{"formula": "PtNi", "sg": "P6̄m2", "xc": "LDA (VWN)", "theoretical band-gap energy [eV]": 0.00, "measured": "Pt0.5Ni0.5 (alloy, disordered fcc, Fm-3m): band gap 0 eV (a metal, no gap)"}
{"formula": "SiC (carborundum)", "sg": "P6̄m2", "xc": "LAK", "remark": "doubtful", "directionally averaged hole effective mass (harmonic mean) [m_0]": 0.673, "measured": "SiC (6H, P63mc): hole mass 1 m_e"}
{"formula": "ordered Si₀.₅Sn₀.₅", "sg": "P3m1", "case": "-0.5% equibiaxial strain in (0001)", "xc": "DFT-PBEsol", "remark": "doubtful: the gap is so narrow that the bands may be inverted", "directionally averaged hole effective mass (harmonic mean) [m_0]": 0.110}
{"formula": "LiNiO2", "sg": "P4/mmm", "case": "on the lattice of LiTiO2", "xc": "LAK", "theoretical band-gap energy [eV]": 0.00, "measured": "unstrained LiNiO2 (R-3m): band gap 0.4 eV (powder)"}
{"formula": "GaBP₂", "sg": "P4̄m2", "xc": "PET-MAD-S 1.6 (machine-learned potential)", "minimum optical phonon frequency ω_min at the Γ point (imaginary modes negative) [cm⁻¹]": 186.1}
{"formula": "Bi2Te3", "case": "sheet", "xc": "HSE06@PBE", "theoretical band-gap energy [eV]": 1.50}
{"formula": "Ga₃NO₃", "sg": "P6₃/m", "case": "+1% equibiaxial strain in (0001), other strain components zero", "xc": "vdW-DF-C09", "theoretical band-gap energy [eV]": 0.00}
{"formula": "K₂SbNbO₆", "sg": "Pm", "case": "strained +4.5% in shear between [100] and [010]", "xc": "DFT-r2SCAN", "nearest-neighbor distance averaged over all atoms [Å]": 2.106, "d_min(Sb–first shell) [Å]": 1.977, "maximum first-shell Sb–neighbour separation r_max [Å]": 2.004}
{"formula": "willemite-II trisilicon tetranitride", "sg": "I4̄3d", "case": "external pressure of 3 GPa", "xc": "DFT-PBEsol", "minimum optical phonon frequency ω_min at the Γ point (imaginary modes negative) [cm⁻¹]": 272.3, "average high-frequency dielectric constant": 4.712, "measured": "Si3N4 (amorphous) at ambient pressure: electronic permittivity 3.8"}
{"formula": "GeSi₆", "sg": "R3m", "case": "+1% equibiaxial strain in (0001)", "xc": "DFT-PBEsol", "theoretical band-gap energy [eV]": 0.37}
{"formula": "FeB-type titanium monosilicide", "sg": "Pnma", "case": "+2.25% equibiaxial strain in (001), other strain components zero", "xc": "PET-MAD-S 1.6 (machine-learned potential)", "strain-induced change in total energy [meV per atom]": 15.07, "average in-plane normal stress (+ tensile, − compressive) [GPa]": 6.945}
{"formula": "Au6SbAsO8", "sg": "P23", "xc": "DFT-PBEsol", "theoretical band-gap energy [eV]": 0.00}
{"formula": "ordered SnS₀.₆Se₀.₄", "sg": "Imm2", "xc": "DFT-PBE", "theoretical density [g/cm3]": 5.329, "nearest-neighbor distance averaged over all atoms [Å]": 2.822, "unit-cell parameter a [Å]": 4.197, "unit-cell parameter b [Å]": 20.98, "c lattice constant [Å]": 5.997, "average of the 6 shortest interatomic distances from the Sn site [Å]": 2.982}
{"formula": "CsTlP2S6", "sg": "Imm2", "case": "-2.4% biaxial strain in the (100) plane", "xc": "DFT-PBEsol", "theoretical lowest direct band-gap energy E_dir [eV]": 1.612}
{"formula": "In₃Li₅O₄", "sg": "C2/m", "xc": "PBE+U", "average DOS within approximately ±0.4 eV of the Fermi level [states/eV per atom]": 0.159}
{"formula": "TiSiO₄ (titanium orthosilicate)", "sg": "Cmmm", "case": "-2.25% equibiaxial strain in (010)", "xc": "DFT-PBEsol", "average volume per atom [Å3/atom]": 8.8}
{"formula": "HfTiNb₂N₄", "sg": "P2/m", "xc": "DFT-PBE", "average DOS within approximately ±0.2 eV of the Fermi level [states/eV per atom]": 0.402}
{"formula": "Pb₂SnRuO₆", "sg": "P4/mmm", "case": "external pressure of 12 GPa", "xc": "DFT-PBEsol", "average volume per atom [Å3/atom]": 12.1}
{"formula": "ordered W₀.₅Mo₀.₅S₂", "sg": "P6̄m2", "xc": "PBE+D3(BJ)", "unit-cell parameter a [Å]": 3.152, "c lattice constant [Å]": 12.12, "theoretical density [g/cm3]": 6.500, "nearest-neighbor distance averaged over all atoms [Å]": 2.404, "d_min(W–first shell) [Å]": 2.407, "maximum first-shell W–neighbour separation r_max [Å]": 2.407}
{"formula": "PbSi₂C₂Sn", "sg": "P3m1", "xc": "MS2", "remark": "doubtful: it includes the strain energy of another functional's geometry", "ΔHf [eV per atom]": 0.10}
{"formula": "ordered Cd₀.₅Mg₀.₅Te", "sg": "P3m1", "xc": "DFT-PBEsol", "bulk modulus K [GPa]": 39}
{"formula": "ZrN", "sg": "P63/mmc", "case": "-3% uniaxial strain along [1-100]", "xc": "RPBE", "average volume per atom [Å3/atom]": 12.0, "measured": "unstrained ZrN (Fm-3m): volume 11.99 Å³/atom (diffraction)"}
{"formula": "MgCd₂CuO₄", "sg": "Amm2", "xc": "DFT-PBE", "theoretical density [g/cm3]": 5.612, "nearest-neighbor distance averaged over all atoms [Å]": 2.042, "unit-cell parameter a [Å]": 3.620, "average of the 4 shortest interatomic distances from the Cu site [Å]": 1.992}
{"formula": "Na₂TaSbO₆", "sg": "R3̄", "xc": "DFT-PBE", "theoretical density [g/cm3]": 6.130, "nearest-neighbor distance averaged over all atoms [Å]": 2.073, "unit-cell parameter a [Å]": 5.528, "c lattice constant [Å]": 13.65, "average of the 3 shortest interatomic distances from the Na site [Å]": 2.392}
{"formula": "RbNaH₂O₂", "sg": "Pm", "xc": "MACE-MPA-0 (machine-learned potential)", "minimum optical phonon frequency ω_min at the Γ point (imaginary modes negative) [cm⁻¹]": 59.16}
{"formula": "In₂O₃ (diindium trioxide)", "sg": "Fdd2", "xc": "DFT-PBEsol", "theoretical band-gap energy [eV]": 0.56, "measured": "In2O3 (cubic bixbyite, Ia-3): band gap 2.7 eV (single crystal, photoemission)"}
{"formula": "InAlAsP", "sg": "Pmn21", "case": "on the lattice of InGaAsP", "xc": "DFT-PBE", "theoretical lowest direct band-gap energy E_dir [eV]": 1.325}
{"formula": "ZrSnSe₄", "sg": "I4̄", "case": "+1.5% equibiaxial strain in (110)", "xc": "HSE06@PBE", "theoretical lowest direct band-gap energy E_dir [eV]": 1.838}
{"formula": "Ca₂FeMoBi₄", "sg": "P4̄m2", "case": "external pressure of 6 GPa", "xc": "DFT-PBE", "net magnetic moment μ [μ_B/atom]": 0.32}
{"formula": "KTaO3", "sg": "Pm-3m", "case": "-4.5% uniaxial strain along [111], other dimensions held", "xc": "DFT-PBE", "remark": "doubtful", "directionally averaged hole effective mass (harmonic mean) [m_0]": 1.488}
{"formula": "B₂AsSb", "sg": "P3m1", "xc": "PW91", "theoretical band-gap energy [eV]": 0.60}
{"formula": "layered lithium cobalt dioxide", "sg": "R3̄m", "xc": "GW (G0W0@PBE)", "theoretical band-gap energy [eV]": 1.81}